1. chalcopyrite AgInSe₂ (I-42d): TASK theoretical band gap 0.9 eV; vs experiment: band gap = 1.22 eV (chalcopyrite, 300 K, optical absorption)
2. CaNi₄O₈ (R-3m), under uniaxial strain of -1.5% in the [0001] direction: rev-vdW-DF2+U theoretical band gap 0.3 eV